First-principles data

* intermetallic Au$_3$PdCu$_4$Sn$_4$ (Amm2): PET-OMat-S (machine-learned potential) V/N 18.3 Å³/atom
* CaCo$_2$ZrO$_6$ (calcium cobalt zirconium oxide) (R32): DFT-PBEsol V/N 9.6 Å³/atom
* wurtzite GaN (P6$_3$mc), under biaxial strain of +1.5% in the (0001) plane: DFT-PBE V/N 12.2 Å³/atom [observed: unstrained GaN (P63mc): volume = 11.52 Å³/atom (diffraction)]
* Cr$_2$OSe (R$\bar{3}$m): DFT-PBEsol V/N 13.5 Å³/atom